First-principles data

Q: What does PBEsol give for Ti5Ir3 (space group P4/mmm)?
A: The C33 is 261.6 GPa, the C44 is 116.6 GPa and the polycrystalline Poisson's ratio ν (Hill average) is 0.356.

Q: What does r2SCAN give for ordered Si0.5Ge0.5 (space group P3m1) (at 3 GPa)?
A: The calculated direct gap E_g,dir is 1.142 eV.

Task: estimate the HSE06 result for HfVS2Te2 (space group P-6m2) (on the lattice of HfMoS2Te2).
Answer: calculated band gap 0.0 eV

Task: estimate the LDA result for Cs2BaMnBr6 (space group P-3m1) (on the lattice of Cs2SrMnBr6).
Answer: net magnetization 0.5 μ_B/atom

Task: estimate the LDA result for Mg2CdCuS4 (space group R3m).
Answer: density of states N(E) averaged over approximately E_F ± 0.2 eV 0.524 states/eV per atom

Q: What does r2SCAN give for NbRuC (space group P3m1) (remark: doubtful)?
A: The phonon resistivity ρ_ph perpendicular to c at T = 300 K is 109.6 μΩ·cm, the e-ph resistivity at 300 K (I ∥ c) is 69.39 μΩ·cm, the λ is 2.078 and the conduction-electron mean free path at 300 K is 0.949 nm.

Task: estimate the r2SCAN result for Na2AgBi (space group Cmcm) (remark: without LO-TO splitting).
Answer: highest optical phonon frequency at Γ 182 cm⁻¹

Task: estimate the r2SCAN+D3(BJ) result for N (space group C2221) (remark: without LO-TO splitting).
Answer: highest optical phonon frequency at Γ 2414 cm⁻¹
Measurements on N2 (Pa-3) find a highest zone-centre phonon of 2328 cm⁻¹ (Raman).

Task: estimate the PBEsol result for Ba2Ag2S2Se (space group C2/m).
Answer: enthalpy of formation -1.2 eV per atom

Q: What does r2SCAN give for Ti4C3N (space group Pm-3m)?
A: The λ is 0.356 and the conduction-electron mean free path at 300 K is 9.960 nm.

Q: What does PET-OMat-S (machine-learned potential) give for Sr2Ge (space group Fm-3m)?
A: The V/N is 38 Å³ per atom.
Experimentally, Sr2Ge (Pnma) has a volume of 33.67 Å³/atom (diffraction).

Q: What does r2SCAN give for ordered Hg0.375Zn0.625S (space group P3m1)?
A: The enthalpy of formation is -0.7 eV per atom.

Task: estimate the PET-OMAD-S (machine-learned potential) result for InNiSb (space group F-43m).
Answer: bulk modulus B 89 GPa

Q: What does MACE-MPA-0 (machine-learned potential) give for BaSrAsI (space group R3m) (+0.8% biaxial strain in the (11-20) plane) (remark: without LO-TO splitting)?
A: The highest optical phonon frequency at Γ is 136 cm⁻¹.

Q: What does PET-OMat-S (machine-learned potential) give for Sr4As2BrI (space group R-3m)?
A: The softest optical mode frequency at q = 0 (negative if unstable) is 29.45 cm⁻¹.

Q: What does HSE06+BSE give for BaF2 (space group P-62m)?
A: The E_b (lowest direct exciton) is 1.151 eV, the energy of the lowest optically active exciton is 7.265 eV and the 589 nm refractive index with excitonic contributions included is 1.663.
As measured, BaF2 (phase not stated) has a refractive index of 1.4741 (cubic).